Formula	Symmetry	Case	Theory	Remark	Result	measured
terbium iron garnet (Fe5Tb3O12)	-	-	PBE0	-	lattice constant a 12.394 Å	a = 12.436 Å (garnet, 298 K)
delafossite CuLaO2	R-3m, rhombohedral	-	B3LYP	-	volume 18.6 Å³ per atom	volume = 18.10 Å³/atom (diffraction)
monoclinic NaSbS2	-	r2SCAN-optimized structure	QSGW	-	computed band gap 2.31 eV	band gap = 1.73 eV (monoclinic, powder, 300 K, UV-Vis diffuse reflectance)
Cs3Bi2I6Cl3	P-3m1	-	r2SCAN meta-GGA	-	cohesive energy 2.60 eV per atom	-
KOH	P2_1/c, monoclinic	-	revPBE+D3	-	formation energy -1.39 eV per atom	KOH (P21/m): formation enthalpy = -424.7 kJ/mol (298 K)
Ir3La	R-3m, rhombohedral	-	revTPSS	-	formation energy -0.44 eV per atom	-
Pb2Nb2O15Se4	C2/c, monoclinic	r2SCAN-optimized structure	DD-RSH-CAM with spin-orbit coupling	-	computed least direct gap 4.94 eV	-
CsCl-type RhHf	-	-	HSE06 hybrid DFT	-	net magnetic moment 0.17 μB per atom	-
RbAuCl4	C2/c	-	r2SCAN meta-GGA	-	formation energy -1.13 eV per atom	formation enthalpy = -614 kJ/mol (isoperibol solution calorimetry)
szomolnokite (FeSO4·H2O)	C2/c	-	r2SCAN0, Reuss's bound, as under hydrostatic pressure	-	bulk modulus 48 GPa	bulk modulus = 45 GPa (high-pressure diffraction)
Ni2SiO4	Fd-3m, cubic	-	r2SCAN+rVV10	-	lattice constant a 8.020 Å	a = 8.043 Å (γ (spinel), 296 K, X-ray diffraction)
SnZr2C MAX phase	-	-	PBE+D3	-	formation energy -0.87 eV per atom	-
spinel Cr2CdSe4	Fd-3m, cubic	-	DFT-LDA	-	spin moment of Cr 2.73 μB	-
KF	Fm-3m, cubic	-	HSEsol	-	computed least direct gap 8.27 eV	band gap = 10.9 eV (rocksalt, 80 K, direct, Γ15(3/2)-Γ1 interband threshold, optical absorption)
CsVO3	Pbcm	-	PBE0	it relaxed far from the starting structure	computed band gap 5.50 eV	band gap = 3.1 eV (powder, 295 K, diffuse reflectance)
orthorhombic AlGdO3	-	-	r2SCAN+D4	-	formation energy -3.64 eV per atom	formation enthalpy = -1785 kJ/mol (perovskite, 298 K)